{"formula": "HfNbTi₂O₈", "sg": "Cmm2", "xc": "PBEsol", "net moment [μB/atom]": 0.07}
{"formula": "Li₃Au", "sg": "Fm3̄m", "xc": "MACE-MPA-0 (machine-learned potential)", "volume [Å³/atom]": 15.6, "experiment": "volume = 15.64 Å³/atom (diffraction)"}
{"formula": "TaNbW₂S₈", "sg": "Pmm2", "case": "+3% biaxial strain in the (010) plane", "xc": "PBE+D3(BJ)", "energy relative to the unstrained cell [meV/atom]": 25.77, "mean in-plane stress, positive in tension [GPa]": 7.405}
{"formula": "IrCuAl2", "sg": "P4/mmm", "xc": "MACE-MPA-0 (machine-learned potential)", "volume [Å³/atom]": 13.4}